First-principles data

Within vdW-DF3-opt2, sulvanite-type copper niobium sulfide is found to have an atomic volume of 20.3 A^3/atom. Experiment gives Cu3NbS4 (P-43m) a volume of 20.80 Å³/atom (294 K, diffraction).
beta-potassium hexafluoroaluminate was studied in HSE06+D3, where its unit cell dimension a equals 13.187 Å and its lattice parameter c equals 8.524 Å.
Within G0W0 from r2SCAN, LiBaB9O15 (space group R-3c) (on the r2SCAN structure) is found to have a theoretical bandgap of 9.02 eV.
Within MS2, Cr (space group Im-3m) is found to have a unit cell dimension a of 2.895 Å. As measured, it has a = 2.881 Å (α (bcc)).
Within revTPSS, K2NiF4-type distrontium ruthenate is found to have a spin magnetic moment of Ru of 0.62 Bohr magnetons.
β-magnesium molybdate was studied in LAK, where its unit cell dimension a equals 10.298 Å, its b equals 9.285 Å, its lattice parameter c equals 7.031 Å and its β equals 106.99 °.
thiospinel V2CuS4 was studied in rev-vdW-DF2, where its atomic volume equals 16.7 A^3/atom.
K2Si2O5 (potassium disilicate) (space group No. 9) was studied in r2SCANh, where its atomic volume equals 15.3 A^3/atom. As measured, it has a volume of 15.15 Å³/atom (150 K, diffraction).
Within r2SCANh, cubic boron antimonide is found to have a theoretical bandgap of 1.28 eV.
Within revPBE, inverse spinel cobalt gallate (space group No. 74) is found to have a unit cell dimension a of 5.846 Å, a b of 6.049 Å and a lattice parameter c of 8.547 Å.
Within BLYP, galaxite (manganese aluminate) is found to have a spin magnetic moment of Mn of 3.90 Bohr magnetons. Experimentally, it has an ordered moment of 3.58 μB (spinel, for Mn, 4.2 K, tetrahedral site, inversion 0.042, not corrected for inversion, neutron diffraction).
Within GGA-PBE, MgCu2-type Al2Lu is found to have an enthalpy of formation of -0.48 eV atom⁻¹.
γ-copper iodide (space group No. 216) was studied in HSEsol (remark: of the electrons alone, at long wavelengths), where its optical index n equals 2.28 and its birefringence magnitude equals 0.000. When it is measured, the refractive index is 2.346 (at 589.3 nm).
pyrite-type SiP2 (space group Pa-3) was studied in r2SCAN+rVV10, where its unit cell dimension a equals 5.715 Å. When it is measured, a = 5.704 Å (cubic pyrite-type, powder X-ray diffraction).
Within r2SCAN meta-GGA, C15 V2Hf is found to have a bulk elastic modulus of 119 GPa. Experiment gives V2Hf (Fd-3m) a bulk modulus of 117 GPa (sound velocity).
SrO2 (strontium peroxide) (space group No. 139) was studied in PET-MAD (a learned potential that was trained on r2SCAN), at its own relaxed structure and not DFT's, where its atomic volume equals 14.0 A^3/atom. In the lab, it shows a volume of 13.76 Å³/atom (diffraction).